Computed values

compound & space group & system & theory & result & experimental value \\
\hline
B3N2P & I-4m2 & (100) in-plane biaxial strain of +2% & AM05 & elastic strain energy 12.51 meV atom⁻¹; mean in-plane normal stress in the tension-positive convention 13.08 GPa & - \\
3C-Ag & - & at p = 3 GPa & GFN1-xTB (tight binding) & volume per atom 18.4 A^3/atom & Ag (Fm-3m) at ambient pressure: volume 17.06 Å³/atom (diffraction) \\
Na2Te & Fm-3m & under uniaxial strain of -2% in the [001] direction & DFT-PBEsol & volume per atom 31.5 A^3/atom & unstrained Na2Te (Fm-3m): volume 32.60 Å³/atom (diffraction) \\
wurtzite InN & P63mc & - & DFT-PBEsol & Hill-averaged shear modulus G_H 54.20 GPa; aggregate Young's modulus Y (VRH) 143.6 GPa; single-crystal elastic constant C11 215.8 GPa; single-crystal elastic constant C12 107.7 GPa; single-crystal elastic constant C13 88.95 GPa; single-crystal elastic constant C33 223.0 GPa & C12 104 GPa (wurtzite, 300 K); InN (P63mc): C11 225 GPa (film, grazing-incidence inelastic x-ray scattering), C13 108 GPa (film, grazing-incidence inelastic x-ray scattering), C33 265 GPa (film, grazing-incidence inelastic x-ray scattering) \\